K2MnCl6 (Fm-3m): theory against experiment

### Density
| source | value | notes |
|---|---|---|
| r²SCAN | 2.52 g/cm³ | calculated |
| r²SCAN+U+rVV10 | 2.62 g/cm³ | calculated |
| PBE | 2.36 g/cm³ | calculated |
| r²SCAN+U | 2.51 g/cm³ | calculated |
| r²SCAN+rVV10 | 2.63 g/cm³ | calculated |
| HSE06 | 2.41 g/cm³ | calculated |
| experiment | 2.56 g/cm³ | K2PtCl6 type, powder, X-ray density |

### Lattice constant a
| source | value | notes |
|---|---|---|
| r²SCAN | 9.674 Å | calculated |
| experiment | 9.645 Å | powder |

### Curie-Weiss temperature
| source | value | notes |
|---|---|---|
| r²SCAN+U fit to orders | -22 K | calculated |
| r²SCAN linear response | -28 K | calculated |
| r²SCAN+U+rVV10 fit to orders | -28 K | calculated |
| r²SCAN+U | -22 K | calculated |
| experiment | -30 K | K2PtCl6 type, powder, fit 63 to 295 K, magnetic susceptibility |
| experiment | -35 K | K2PtCl6 type, powder, magnetic susceptibility |